DFT results

[PBEsol] Nb2WMo in Pmmm, No. 47: B0 = 243 GPa
[PET-OMat-S (machine-learned potential)] ScCu4In in F-43m, +1.6% uniaxial strain along [001]: lowest zone-centre optic mode frequency (negative when imaginary) = 96.97 cm^-1
[r2SCAN+D3(BJ)-ATM] BiTaS4 in I41/a, No. 88 (remark: without LO-TO splitting): ω_max(Γ) = 436 cm^-1
[r2SCAN+D3(BJ)] YFBr2 in Immm, No. 71: atomic volume = 28.5 Å³/atom
[r²SCAN] V2Rh in Fd-3m: mean density of states in a window of roughly ±0.2 eV centred on EF = 0.516 states/eV per atom
[r²SCAN] Ga4AlAsSb4 in R3m, No. 160: E_form = -0.26 eV atom⁻¹
[PBEsol] hexagonal Gd2O3 in P-3m1, No. 164, strained +1.12% in shear between [1-100] and [0001] (remark: without LO-TO splitting): ω_max(Γ) = 473 cm^-1 [experimental value: unstrained Gd2O3 (Ia-3): highest zone-centre phonon = 569 cm⁻¹ (powder, Raman)]
[MS-PBEl] Cd2Hg2ZnS5 in Imm2, No. 44 (remark: doubtful: the cell isn't fully relaxed): atomic volume = 24.9 Å³/atom
[r²SCAN] Au2CuSiTe4 in I-4, No. 82: mean density of states in a window of roughly ±0.2 eV centred on EF = 0.532 states/eV per atom
[SevenNet-l3i5 (machine-learned potential)] FeIn2 in Fmmm (remark: not the ground state): Debye temperature from elastic wave velocities = 203.6 K
[optB86b-vdW] Sc4SbS4 in I4/m, No. 87: mean density of states in a window of roughly ±0.2 eV centred on EF = 0.295 states/eV per atom
[PBEsol] GaGe2P in I-42d, No. 122: mh* (harmonic average over directions) = 0.076 m0, Hill-averaged shear modulus GH = 46.26 GPa, isotropic Young's modulus in the Voigt–Reuss–Hill (VRH) scheme = 113.5 GPa, elastic stiffness constant C11 = 113.8 GPa, elastic stiffness constant C12 = 48.36 GPa
[PBEsol] Sc2AlGa in Fm-3m: E_form = -0.54 eV atom⁻¹
[MACE-MPA-0 (machine-learned potential)] Ge2Si3C2 in R3m, No. 160, under 2 GPa: atomic volume = 14.8 Å³/atom
[AM05] CrB-type NbB, under biaxial strain of +0.8% in the (001) plane: mean density of states in a window of roughly ±0.2 eV centred on EF = 0.242 states/eV per atom, mean Fermi velocity ⟨vF⟩ = 5.965 10⁵ m/s, strain-induced change in total energy = 2.539 meV per atom, avg. in-plane stress (+ = tension) = 4.676 GPa
[PBEsol] BiO2 in C2/c, No. 15 (remark: doubtful: two programs disagree under PBEsol): orientation-averaged phonon thermal conductivity at 300 K = 3.426 W/m-K, direction-averaged lattice contribution to the thermal conductivity at 300 K with every element isotopically pure = 3.427 W/m-K
[TASK] CaSnN2 in I-42d, No. 122: calculated lowest direct band-gap energy E_dir = 2.502 eV [experimental value: CaSnN2 (R-3m): band gap = 2.3 eV (UV-vis diffuse reflectance)]
[r2SCAN+D3(BJ)] Al2InGaTe2SeS in Cm: atomic volume = 28.9 Å³/atom
[r²SCAN] CuGaSiO4 in Imma, No. 74, lattice parameters set to CuInSiO4 values (remark: doubtful: the gap is so narrow that the bands may be crossed or inverted): calculated VBM–CBM gap = 0.08 eV
[HSE12s] Mo in Im-3m, No. 229, +3% uniaxial deformation along [001]: mean density of states in a window of roughly ±0.2 eV centred on EF = 0.459 states/eV per atom, mean Fermi velocity ⟨vF⟩ = 9.320 10⁵ m/s
[r²SCAN] Mg2Y in I4/mmm, No. 139: B0 = 42 GPa
[AM05] IrPt2 in C2/m: calculated VBM–CBM gap = 0.00 eV
[rVV10] Au2WS4 in I-42m, No. 121, lattice parameters set to Ag2WS4 values: lowest zone-centre optic mode frequency (negative when imaginary) = 26.97 cm^-1
[mTASK] NaO in P42/mnm, No. 136: onset of the high-absorption region (α ≥ 10/μm) = 9.315 eV, reflectivity R(λ = 589 nm) = 1.952 %, refractive index at a wavelength of 589 nm = 1.325, extinction coefficient κ (λ = 589 nm) = 0.000, refractive index at a wavelength of 193 nm = 1.379, extinction coefficient κ (λ = 193 nm) = 0.005
[r2SCAN+D3(BJ)] TaBTe in R-3m, No. 166: atomic volume = 16.7 Å³/atom
[r²SCAN] RbKIn2PbSn in Imm2, No. 44: atomic volume = 35.5 Å³/atom
[HSE06+D3(BJ)] SnZr2S3Se3 in P3m1: calculated lowest direct band-gap energy E_dir = 1.907 eV, Hill-averaged shear modulus GH = 29.40 GPa, isotropic Young's modulus in the Voigt–Reuss–Hill (VRH) scheme = 71.97 GPa, elastic stiffness constant C11 = 136.8 GPa, elastic stiffness constant C12 = 30.40 GPa, elastic stiffness constant C13 = 13.10 GPa
[MACE-MPA-0 (machine-learned potential)] SrZnOTe in P63mc, No. 186, under biaxial strain of -0.75% in the (10-10) plane: strain-induced change in total energy = 0.653 meV per atom, avg. in-plane stress (+ = tension) = -0.591 GPa
[GW (G0W0 from PBE)] Sr2TlInBr5Cl in P1, No. 1: calculated VBM–CBM gap = 5.33 eV
[r²SCAN] In2Ga2AsP2Sb in P2, at 1.5 GPa: lattice parameter along the a axis = 5.832 Å, b lattice parameter = 5.890 Å, c-axis length = 5.845 Å, crystallographic density Dx = 5.191 g/cm³, average nearest-neighbor distance = 2.473 Å, shortest As–X distance (X in the first shell) = 2.481 Å
[PET-OMat-S (machine-learned potential)] HfZrMn4 in F-43m, No. 216: atomic volume = 14.3 Å³/atom
[HSE06] Ge2Si in I41/amd, No. 141, under biaxial strain of +2% in the (110) plane: calculated VBM–CBM gap = 0.75 eV